Computed values

Within DFT-r2SCAN, Rb2PtH4 [I4/mmm] is found to have a volume of 20.9 Å³ per atom. Within optB86b-vdW, Li2TiN2 [P-3m1] is found to have a formation energy of -1.21 eV per atom. Within DFT-r2SCAN, Ti3Mn3BP2 [P-62m] is found to have a density of 5.79 g/cm³, a cohesive energy of 4.97 eV/atom and a states at Fermi level of 0.486 per eV per atom. Within DFT-r2SCAN, MgAuIn [P-62m] is found to have a density of 9.12 g/cm³, a cohesive energy of 2.91 eV/atom and a states at Fermi level of 0.371 per eV per atom. Within DFT-r2SCAN, Li2MgSb [Fm-3m] is found to have a magnetic moment of 0.00 μB per atom. Within DFT-r2SCAN, tetragonal Na3SbS4 [P-421c] is found to have a calculated Kane energy of the transition across the least direct gap of 0.00 eV. Within r²SCAN, for the best-conducting or the mean polarisation, Nb2N3 [P-4m2] is found to have a photon energy at which transitions between bands give an ε2 of 1 for the best-conducting or the mean polarisation of 1.14 eV and an energy of the lowest plasmon for the best-conducting or the mean polarisation of 1.07 eV. Experimentally, PbZrO3 (Pbam) has a volume of 14.27 Å³/atom (100 K, diffraction). PbZrO3 [R3c] was studied in DFT-PBEsol, where its volume equals 14.2 Å³ per atom. LuGaGeO5 [Pbam] was studied in DFT-r2SCAN, where its hole mass in the heaviest direction equals 6.05 mₑ, its holes' distance to the next band at their edge equals 0.17 eV, its electrons' least distance to the next band, among the states near their edge equals 1.70 eV, its holes' least distance to the next band, among the states near their edge equals 0.00 eV, its distance from the electrons' edge to the other spin's equals 0.00 eV and its distance from the holes' edge to the other spin's equals 0.00 eV. Within r²SCAN+rVV10, La2Si4CN6 [Pnma] is found to have a magnetic moment of 0.00 μB per atom. Within DFT-HSE06, PtSnSe [R3] is found to have a calculated band gap of 0.87 eV. Within r²SCAN+D4, WOCl4 [P4] is found to have a magnetic moment of 0.00 μB per atom.